DFT results

Q: What does PBEsol give for Cu2 Ga2 S1 Te3 (space group C2) ([100], [010] shear strain component = +3.6%)?
A: The lowest zone-center optical phonon frequency (negative if imaginary) is 59.51 1/cm.

Task: estimate the BLYP result for BaPbNb2N2O4 (space group I4mm).
Answer: mean high-frequency relative permittivity 6.437 and orientationally averaged refractive index in the long-wavelength limit 2.537

Task: estimate the r²SCAN result for B2 N1 P1 (space group R3m) (under biaxial strain of +3% in the (10-10) plane).
Answer: average volume per atom 9.2 Å³ per atom

Q: What does r²SCAN give for C (carbon) (space group Fd-3m) ([110], [001] shear strain component = +1.5%)?
A: The ⟨d_NN⟩ is 1.533 Å, the distance from carbon to the closest atom in its first coordination shell is 1.533 Å and the maximum first-shell bond length around carbon is 1.553 Å.

Q: What does HISS give for Al3 Pt1 Ti2 (space group R-3m) (remark: doubtful: a missing or small moment may come from starting with too little spin, or none)?
A: The density of states within about 0.2 eV of the Fermi energy is 0.466 states/eV per atom.

Task: estimate the PET-MAD-S 1.6 (machine-learned potential) result for Cu2 Hg1 S3 Se1 Si1 (space group Cm).
Answer: aggregate shear-wave velocity V_S 2.202 km s⁻¹ and Debye temperature from elastic wave velocities 270.8 K

Task: estimate the r2SCAN0 result for ferroelectric LN.
Answer: theoretical direct band gap 6.183 eV
In the lab, it shows a smallest direct gap of 4.12 eV (optical absorption).

Q: What does r²SCAN give for Na2 Te5 (space group C2/m)?
A: The mean distance d_avg of the 10 nearest atoms from the Na site is 3.692 Å.

Task: estimate the PBEsol result for MgCdZn2Se4 (space group P-42m) (remark: doubtful).
Answer: mean high-frequency relative permittivity 6.743 and orientationally averaged refractive index in the long-wavelength limit 2.597

Task: estimate the HSE06 result for SrCaZnTe3 (space group Cmcm).
Answer: electron effective mass 0.34 m_0

Q: What does N12 give for Ag2 Al1 (space group P2_1/m)?
A: The formation enthalpy is -0.05 eV atom⁻¹.

Q: What does MS-PBEl give for Cs2SN2 (space group R-3m)?
A: The formation enthalpy is -0.57 eV atom⁻¹.

Q: What does r²SCAN give for Si1 Ti1 Zn1 (space group Cmcm)?
A: The theoretical E_g is 0.00 eV.

Q: What does LDA give for RhCu3 (space group Cmmm)?
A: The theoretical E_g is 0.00 eV.

Q: What does PET-MAD-S 1.6 (machine-learned potential) give for CsHgInCl6 (space group P312)?
A: The lowest zone-center optical phonon frequency (negative if imaginary) is 34.60 1/cm.

Q: What does r²SCAN give for Bi2SiO5 (bismuth metasilicate) (space group Cmc2_1) ((100)-plane biaxial strain: -1.5%, cell clamped out of plane) (remark: without LO-TO splitting)?
A: The maximum zone-center phonon frequency (no LO-TO splitting) is 1056 1/cm.

Task: estimate the r2SCAN+D3(BJ)-ATM result for CsRbLi2I4 (space group Imm2) (remark: doubtful: it includes the strain energy of another functional's geometry).
Answer: formation enthalpy -1.75 eV atom⁻¹

Q: What does PBEsol give for Br1 H4 I1 Li2 O2 (space group Pmm2) (+1% uniaxial deformation along [001]) (remark: without LO-TO splitting)?
A: The maximum zone-center phonon frequency (no LO-TO splitting) is 3370 1/cm.

Q: What does HSE06 give for N3 V2 Zr1 (space group P4/nmm)?
A: The theoretical E_g is 0.00 eV.

Q: What does HSE06 give for Bi3 In1 O1 (space group Pm-3m)?
A: The density of states within about 0.2 eV of the Fermi energy is 0.636 states/eV per atom.

Task: estimate the PBEsol result for Br6 In2 K1 Lu1 (space group R3).
Answer: lowest zone-center optical phonon frequency (negative if imaginary) 34.35 1/cm, mean high-frequency relative permittivity 3.876, orientationally averaged refractive index in the long-wavelength limit 1.969 and Δn (n_e − n_o) -0.052

Q: What does rev-vdW-DF2 give for Ti2NbB2 (space group P4/mbm)?
A: The density of states within about 0.2 eV of the Fermi energy is 0.819 states/eV per atom.

Q: What does HSE06+D3(BJ) give for 1T-silicon ditelluride ([11-20] axis strained by +2%, remaining dimensions unchanged) (remark: doubtful)?
A: The density of states within about 0.2 eV of the Fermi energy is 0.316 states/eV per atom.

Task: estimate the r²SCAN result for As1 Cd1 Ga1 Se1 (space group R3m) (in the CdInAsSe lattice) (remark: without LO-TO splitting).
Answer: maximum zone-center phonon frequency (no LO-TO splitting) 202 1/cm